Calculated properties

- chalcopyrite ZnGeN₂: HSE lattice parameter a 4.560 angstrom, c-axis length 8.735 angstrom, mass density 6.070 g/cc, mean NN distance 1.905 angstrom, min. internuclear distance 1.858 angstrom
- Fe6Co3Pt2Ni (P4mm): GGA-PBEsol lattice parameter a 2.686 angstrom, c-axis length 19.58 angstrom
- Zn₃HgTe₄ (R3m), Al replacing Zn (site 3 of 3), Al doping level: 16.7%: r²SCAN lattice parameter a 4.421 angstrom, c-axis length 43.82 angstrom, average nearest-neighbor distance at the 4-coordinate dopant site 2.695 angstrom, ΔV/V (per-atom volumes) 2.293 %
- In4TeSe2S (Pm), Sn substituting for In (site 4 of 8), 1 in 16: r2SCAN+D3(BJ) lattice parameter a 7.068 angstrom, length of lattice vector b 4.081 angstrom, c-axis length 17.07 angstrom, average nearest-neighbor distance at the 4-coordinate dopant site 2.751 angstrom, ΔV/V (per-atom volumes) 0.873 %
- α-GaAgO₂: HSE lattice parameter a 2.997 angstrom, c-axis length 18.56 angstrom, mass density 7.230 g/cc, mean NN distance 2.022 angstrom, average distance between Ga and its 6 nearest neighbours 1.997 angstrom; vs measured: a = 2.989, c = 18.523 Å (3-layer polytype, powder XRD)
- BiAcK₂Se₄ (P2/m): r²SCAN lattice parameter a 7.659 angstrom, length of lattice vector b 4.442 angstrom, c-axis length 8.096 angstrom
- Sn₂TlBr₅ (Fmmm), Cd replacing Tl, sublattice concentration 1/4: GGA-PBEsol lattice parameter a 11.54 angstrom, length of lattice vector b 11.54 angstrom, c-axis length 14.20 angstrom, average nearest-neighbor distance at the 10-coordinate dopant site 3.515 angstrom, ΔV/V (per-atom volumes) -0.252 %
- Sn₂Ir₂Zn (P3̄m1): r²SCAN lattice parameter a 4.360 angstrom, c-axis length 5.492 angstrom, mass density 12.62 g/cc, mean NN distance 2.682 angstrom, min. internuclear distance 2.679 angstrom
- Ta₂ZnO₆ (P4₂/mnm): HSE lattice parameter a 4.744 angstrom, c-axis length 9.190 angstrom
- Ni₃Sb (Pm3̄n), Pb replacing Sb, sublattice concentration 1/8: r²SCAN lattice parameter a 4.692 angstrom, average nearest-neighbor distance at the 12-coordinate dopant site 2.699 angstrom, ΔV/V (per-atom volumes) 0.914 %
- Fe₂V₃ (P4/mmm): GGA-PBEsol lattice parameter a 2.866 angstrom, c-axis length 14.21 angstrom, mass density 7.528 g/cc, mean NN distance 2.469 angstrom, min. internuclear distance 2.452 angstrom
- MgSb₂P₂O₁₀ (P1), Ge replacing P (site 1 of 2), sublattice concentration 1/6: HSE lattice parameter a 5.494 angstrom, length of lattice vector b 5.486 angstrom, c-axis length 7.676 angstrom, average nearest-neighbor distance at the 4-coordinate dopant site 1.753 angstrom, ΔV/V (per-atom volumes) -3.226 %